{"formula": "In2AlN3", "sg": "P3m1", "xc": "HSE03", "computed Eg (direct) [eV]": 1.168}
{"formula": "LiAuS2", "sg": "Pnnm", "xc": "B3LYP", "computed Eg (direct) [eV]": 2.661}
{"formula": "anatase-type zirconia", "lab value": "ZrO2 (monoclinic, P21/c): smallest direct gap 5.3 eV (electron energy loss spectroscopy)", "xc": "HSE06@PBE", "computed Eg (direct) [eV]": 6.128}
{"formula": "In2BN3", "sg": "P63mc", "xc": "TASK", "computed Eg (direct) [eV]": 1.067}